As measured, unstrained Cs2SnCl6 (vacancy-ordered double perovskite, Fm-3m) has a highest zone-centre phonon of 308 cm⁻¹ (powder, Raman spectroscopy).
Task: estimate the PBEsol result for vacancy-ordered double perovskite Cs$_{2}$SnCl$_{6}$ (+2.4% uniaxial deformation along [001]) (remark: without LO-TO splitting).
Answer: highest-frequency Γ mode without LO–TO splitting 294 cm-1

Task: estimate the SevenNet-l3i5 (machine-learned potential) result for Ba$_{2}$TiPbO$_{6}$ in P4/mmm, No. 123 (remark: without LO-TO splitting).
Answer: highest-frequency Γ mode without LO–TO splitting 628 cm-1

Q: What does LDA give for ordered ZnSe$_{0.75}$Te$_{0.25}$ in Cm, No. 8 (remark: without LO-TO splitting)?
A: The highest-frequency Γ mode without LO–TO splitting is 235 cm-1.

Q: What does MACE-MPA-0 (machine-learned potential) give for In$_{2}$ScAlO$_{6}$ in P4/mmm, No. 123 (remark: without LO-TO splitting)?
A: The highest-frequency Γ mode without LO–TO splitting is 757 cm-1.

Q: What does MACE-MPA-0 (machine-learned potential) give for SrMgTi2O6 in I-42m (remark: without LO-TO splitting)?
A: The highest-frequency Γ mode without LO–TO splitting is 797 cm-1.

Task: estimate the PET-OMat-S (machine-learned potential) result for Ti$_{4}$Hf$_{2}$C$_{5}$ in R$\bar{3}$m, No. 166 (remark: without LO-TO splitting).
Answer: highest-frequency Γ mode without LO–TO splitting 727 cm-1

Task: estimate the MACE-MPA-0 (machine-learned potential) result for Ba2CaHf3O9 in Amm2 (remark: without LO-TO splitting).
Answer: highest-frequency Γ mode without LO–TO splitting 776 cm-1

Task: estimate the MACE-MPA-0+D3(BJ) (machine-learned potential) result for Mg$_{2}$HgZn$_{3}$S$_{6}$ in P3m1, No. 156 (remark: without LO-TO splitting).
Answer: highest-frequency Γ mode without LO–TO splitting 381 cm-1

Task: estimate the r2SCAN result for Li$_{2}$SrSnS$_{4}$ in I$\bar{4}$2m, No. 121 (remark: without LO-TO splitting).
Answer: highest-frequency Γ mode without LO–TO splitting 365 cm-1

Q: What does PET-MAD-S 1.6 (machine-learned potential) give for InGaO$_{3}$ in R3c, No. 161 (+0.8% biaxial strain parallel to (0001)) (remark: without LO-TO splitting)?
A: The highest-frequency Γ mode without LO–TO splitting is 646 cm-1.

Task: estimate the Stillinger-Weber (force field) result for ordered CdS$_{0.5}$Te$_{0.5}$ in P3m1, No. 156 (+1.5% biaxial strain parallel to (0001)) (remark: without LO-TO splitting).
Answer: highest-frequency Γ mode without LO–TO splitting 340 cm-1

Task: estimate the AM05 result for Ni$_{3}$Si in Pm$\bar{3}$m, No. 221 (+1% biaxial strain parallel to (001)) (remark: without LO-TO splitting).
Answer: highest-frequency Γ mode without LO–TO splitting 337 cm-1